Computed values

revPBE run on β′-AgZn finished: V/N = 17 Å^3/atom [measured: volume 15.72 Å³/atom (diffraction)]
PET-MAD-S 1.6 (machine-learned potential) run on TiSiC2 (space group P63mc), -1.5% biaxial strain in the (0001) plane finished: V/N = 11 Å^3/atom
MACE-MPA-0 (machine-learned potential) run on MnPtNi2 (space group #12) finished: V/N = 13 Å^3/atom
GGA-PBE run on Ti3Co3SiGe2 (space group #190) finished: V/N = 14 Å^3/atom
GGA-PBEsol run on cubic BaTiO3 (space group #221), [111] axis strained uniaxially by -3.6% finished: V/N = 12 Å^3/atom [measured: unstrained BaTiO3 (Pm-3m): volume 12.87 Å³/atom (diffraction)]
optB86b-vdW run on SiGe (space group #194) finished: V/N = 18 Å^3/atom
SevenNet-l3i5 (machine-learned potential) run on Ni4TiSiO8 (space group #216) finished: V/N = 10 Å^3/atom
revTPSS run on monoclinic BaBiO3 (space group #12) finished: V/N = 17 Å^3/atom [measured: volume 16.35 Å³/atom (diffraction)]
PET-OMat-S (machine-learned potential) run on hexagonal-diamond Ge finished: V/N = 24 Å^3/atom [measured: Ge (Fd-3m): volume 22.63 Å³/atom (diffraction)]
PBE+U run on Gd2AuSi3 (space group #69) finished: V/N = 20 Å^3/atom
GGA-PBEsol run on GeSi5 (space group #8), +1.2% (001) biaxial strain finished: V/N = 22 Å^3/atom
GFN1-xTB (tight binding) run on GeSi3 (space group #5) finished: V/N = 24 Å^3/atom
GGA-PBEsol run on ferroelectric LiNbO3 (space group #161), [11-20] axis strained uniaxially by -2% finished: V/N = 10 Å^3/atom [measured: unstrained LiNbO3 (R3c): volume 10.62 Å³/atom (293 K, diffraction)]
PET-OMAD-S+D3(BJ) (machine-learned potential) run on Sb4Se3Te3 (space group Pm), -3% uniaxial strain along [100] finished: V/N = 27 Å^3/atom
CHGNet 0.3.0 (machine-learned potential) run on NbW2 (space group #69) finished: V/N = 17 Å^3/atom
SevenNet-0 (machine-learned potential) run on HfSnO4 (space group P-421m) finished: V/N = 13 Å^3/atom